Computed values

r2SCAN run on SrNiGe3 (I4mm), (100) surface, 8.7 Å film finished: mean nearest-neighbor separation = 2.535 Å, slab thickness d between the centres of the outermost atoms = 6.706 Å, shortest nearest-neighbor distance = 2.283 Å
PET-OMat-S (machine-learned potential) run on Zr6CN (P-31c), neutral point defect V(N), 32-atom cell, from the pure elements finished: defect formation energy = 4.16 eV
HSE06 run on Ti2NiSi2 (P4/mbm) finished: formation energy from the elements = -0.79 eV/atom
GAM run on ScZn2Ga2 (I4/mmm) finished: average DOS within approximately ±0.4 eV of the Fermi level = 0.286 states/eV per atom
r2SCAN run on silver(III) oxide (Fdd2) finished: unit-cell edge length a = 10.49 Å, length of lattice vector b = 12.90 Å, unit-cell edge length c = 3.696 Å; vs observed: a = 10.49, b = 12.869, c = 3.664 Å (diffraction, on the paper's own axes)
PET-OMAD-S (machine-learned potential) run on Au6AgIn2 (P42/mnm) finished: single-crystal elastic constant C44 = 21.67 GPa, Poisson's ratio (Hill) = 0.427, aggregate compressional wave velocity VP = 3.075 km s⁻¹, S-wave velocity of the polycrystalline material = 1.099 km s⁻¹, elastic Debye temperature θD = 142.5 K
r2SCAN+SOC run on PtCu(110) (Pmc21), 11.4 Å film finished: theoretical bandgap = 0.00 eV
HSE06 run on Hf4NbC2N3 (I4mm) finished: average DOS within approximately ±0.4 eV of the Fermi level = 0.243 states/eV per atom
r2SCAN run on GaAlBi2 (R3m), neutral H interstitial, 28-atom cell finished: average DOS within approximately ±0.4 eV of the Fermi level = 0.115 states/eV per atom
BEEF-vdW run on CaMg5Ga2(010) (Immm), 12.6 Å film finished: theoretical bandgap = 0.00 eV
LDA run on alpha-LiGaO2 (R-3m) finished: theoretical bandgap = 4.00 eV; vs observed: LiGaO2 (Pna21): band gap = 5.6 eV (powder, optical band gap)
LDA run on Sc3Se2S(001) (Immm), 11.4 Å film finished: average DOS within approximately ±0.2 eV of the Fermi level = 0.524 states/eV per atom
WC run on Ca2Pd3Si (R-3m), neutral point defect Ca(Pd), 24-atom cell, from the pure elements (remark: doubtful: it includes the strain energy of another functional's geometry) finished: defect formation energy = 2.36 eV
r2SCAN+rVV10 run on Sb4O5Cl2 (P21/c), S substituting for Cl, 1 in 8 (remark: doubtful: it includes the strain energy of another functional's geometry) finished: ΔE_sub = 2.33 eV
HSE06 run on Y5AuSe4 (I4/m), point defect Zr(Y) (next to 2 Au and 4 Se), 1 in 20 finished: average DOS within approximately ±0.4 eV of the Fermi level = 0.315 states/eV per atom
LDA run on ordered AlP0.5As0.5 (Pca21) finished: theoretical bandgap = 0.66 eV
optB88-vdW run on silver aluminum selenide(11-20) (P3m1), 7.4 Å film (remark: doubtful: it includes the strain energy of another functional's geometry) finished: surface formation energy = 0.17 J m⁻²
r2SCAN run on niobium(III) oxide (C2/c) finished: volume = 11.3 A^3/atom
r2SCAN run on La3HfBi5 (P63/mcm), Ta substituting for Hf, 1 in 4 finished: ΔE_sub = 1.50 eV
r2SCAN run on BeCd3S4 (I-42m) finished: unit-cell edge length a = 5.634 Å, unit-cell edge length c = 11.12 Å
PET-OMat-S (machine-learned potential) run on Ba8Rh3Ag (R-3m), neutral point defect V(Ba) (next to 1 Ag and 2 Rh), 24-atom cell, from the pure elements finished: defect formation energy = 1.23 eV
HSE06 run on Rb2PBr5(100) (I4mm), 11.6 Å film finished: theoretical bandgap = 3.10 eV
HISS run on SrTiSn3(11-20) (P63/mmc), 6.9 Å film finished: electron work function = 4.27 eV
HSE06 run on Cd3ZnSTe3 (Amm2), neutral point defect V(Te) (next to 4 Cd), 32-atom cell finished: average outward movement of the atoms coordinating the defect site = -0.486 Å, maximum atomic displacement in the host lattice = 0.868 Å